Task: estimate the GGA-PBEsol result for Tl3GeF7 [P4/mbm].
Answer: conduction-band effective mass 0.50 m₀

Q: What does PBEsol+D3(BJ) give for In4Se3S [No. 156]?
A: The conduction-band effective mass is 0.07 m₀.

Task: estimate the GGA-PBEsol result for CdZn2In2O6 [No. 160].
Answer: conduction-band effective mass 0.10 m₀

Task: estimate the GGA-PBE result for Na3RbF4 [No. 65].
Answer: conduction-band effective mass 0.54 m₀

Q: What does BLYP give for NaLaHf2O6 [No. 121]?
A: The conduction-band effective mass is 1.74 m₀.

Q: What does LDA give for SnGeS2 [No. 31] (+4.5% shear, axes [001] and [010]) (remark: doubtful: the k-points may have missed a band edge, or a crossing of bands)?
A: The conduction-band effective mass is 0.29 m₀.

Q: What does GFN1-xTB (tight binding) give for WMo3S3Se5 [No. 156] (ε_biax = +2.4% in the (0001) plane)?
A: The conduction-band effective mass is 0.95 m₀.

Q: What does GGA-PBE give for Na2TaNbO6 [P4/mmm] (+2.25% shear strain between [001] and [100]) (remark: doubtful)?
A: The conduction-band effective mass is 0.40 m₀.

Task: estimate the LDA result for SnZnSSe [P3m1] (remark: doubtful: the gap is so narrow that the bands may be inverted).
Answer: conduction-band effective mass 0.36 m₀

Q: What does GGA-PBEsol give for Cs2CdS2O6 [No. 166]?
A: The conduction-band effective mass is 0.57 m₀.

Task: estimate the r²SCAN result for Cu2HgBr4 [I-42m].
Answer: conduction-band effective mass 0.17 m₀

Task: estimate the PBE+D3(BJ) result for W2Mo2S3Se5 [No. 6] (ε_biax = -2.4% in the (001) plane) (remark: doubtful).
Answer: conduction-band effective mass 0.58 m₀

Task: estimate the rVV10 result for β-bismuth(I) iodide [No. 12].
Answer: conduction-band effective mass 0.14 m₀
As measured, BiI (C2/m) has an electron mass of 0.15 m_e (2.6e+18 carriers per cm³, in the basal plane, Shubnikov-de Haas cyclotron mass).

Task: estimate the GGA-PBE result for Mg2ZrSiO6 [No. 146].
Answer: conduction-band effective mass 0.92 m₀

Q: What does GGA-PBE give for Ge3Si3N8 [No. 166] (ε_biax = +1.5% in the (0001) plane)?
A: The conduction-band effective mass is 0.33 m₀.

Task: estimate the GGA-PBE result for dicesium selenide (Cs2Se) [No. 194].
Answer: conduction-band effective mass 0.26 m₀

Q: What does mBJ give for Cd3Hg3S5Se [P3m1]?
A: The conduction-band effective mass is 0.17 m₀.

Q: What does GGA-PBEsol give for Sc4GaAl3N8 [No. 6] (remark: doubtful)?
A: The conduction-band effective mass is 0.23 m₀.

Task: estimate the BLYP result for BaAl2HfO6 [No. 123].
Answer: conduction-band effective mass 0.56 m₀

Task: estimate the PBEsol+D3 result for AlB3N3P [No. 25] (at a pressure of 4.5 GPa).
Answer: conduction-band effective mass 0.33 m₀

Task: estimate the optB88-vdW result for hafnium zirconate (HfZrO4) [No. 88] (under uniaxial strain of +1.5% in the [001] direction, other dimensions fixed).
Answer: conduction-band effective mass 0.89 m₀

Q: What does GGA-PBE give for Ba2HgB2O6 [No. 166]?
A: The conduction-band effective mass is 0.39 m₀.

Task: estimate the GGA-PBEsol result for CsRbZrF6 [No. 164] (+1.5% axial strain in the [1-100] direction).
Answer: conduction-band effective mass 3.02 m₀

Task: estimate the GGA-PBE result for Rb2PtS2 [Immm].
Answer: conduction-band effective mass 0.72 m₀